r2SCAN+D4 predicts that α-molybdenum disilicide (#139) has a unit-cell parameter a of 3.191 angstrom and a c-axis length of 7.799 angstrom. In experiments on it, a = 3.205, c = 7.845 Å (C11b).
LAK gives demicheleite-(I) (bismuth sulfide iodide) a unit-cell parameter a of 8.970 angstrom, a unit-cell edge length b of 4.296 angstrom and a c-axis length of 10.802 angstrom. Experiment gives it a = 8.513, b = 4.176, c = 10.262 Å (powder X-ray diffraction, on the paper's own axes).
revPBE+D3 gives orthorhombic YNiSi<sub>3</sub> (#65) a unit-cell parameter a of 3.864 angstrom, a unit-cell edge length b of 20.813 angstrom and a c-axis length of 3.874 angstrom. In the lab, it shows a = 3.93, b = 21.021, c = 3.96 Å (single crystal, single-crystal X-ray diffraction, on the paper's own axes).
rVV10 predicts that LiSrAl3N4 (P-1) has a unit-cell parameter a of 5.897 angstrom, a unit-cell edge length b of 7.543 angstrom, a c-axis length of 10.009 angstrom, an α of 83.73 degrees, a ∠(a, c) of 76.88 degrees and a lattice angle γ of 79.62 degrees.
B3LYP predicts that hexagonal LiBa<sub>4</sub>Ta<sub>3</sub>O<sub>12</sub> (#186) has a unit-cell parameter a of 5.852 angstrom and a c-axis length of 19.350 angstrom. Experiment gives it a = 5.802, c = 19.085 Å (8H perovskite).
SCAN predicts that ZrPd (Cmcm) has a unit-cell parameter a of 3.378 angstrom, a unit-cell edge length b of 10.363 angstrom and a c-axis length of 4.310 angstrom.
r2SCAN gives wurtzite magnesium telluride (#186) a unit-cell parameter a of 4.589 angstrom and a c-axis length of 7.451 angstrom. Experimentally, it has a = 4.54, c = 7.39 Å (wurtzite, 298 K).
vdW-DF2 gives anti-CdCl2-type diyttrium carbide a unit-cell parameter a of 3.670 angstrom and a c-axis length of 18.421 angstrom. Experimentally, Y2C (R-3m) has a = 3.617, c = 17.96 Å (anti-CdCl2 type).
r2SCAN gives rock salt lanthanum antimonide a unit-cell parameter a of 6.563 angstrom. In experiments on it, a = 6.488 Å (NaCl type).
r2SCAN+D3 predicts that orthorhombic GdScS<sub>3</sub> (#62) has a unit-cell parameter a of 7.036 angstrom, a unit-cell edge length b of 9.456 angstrom and a c-axis length of 6.369 angstrom. As measured, GdScS3 (Pnma) has a = 7.036, b = 9.457, c = 6.383 Å (diffraction, on the paper's own axes).
PBE0 predicts that B2 ScIr has a unit-cell parameter a of 3.205 angstrom. Experiment gives it a = 3.205 Å (CsCl type).
BEEF-vdW predicts that LaPO4 (P21/c) has a unit-cell parameter a of 6.569 angstrom, a unit-cell edge length b of 7.172 angstrom, a c-axis length of 8.364 angstrom and a ∠(a, c) of 126.05 degrees. As measured, it has a = 6.839, b = 7.075, c = 6.508 Å (monazite, P21/n setting, powder XRD, on the paper's own axes).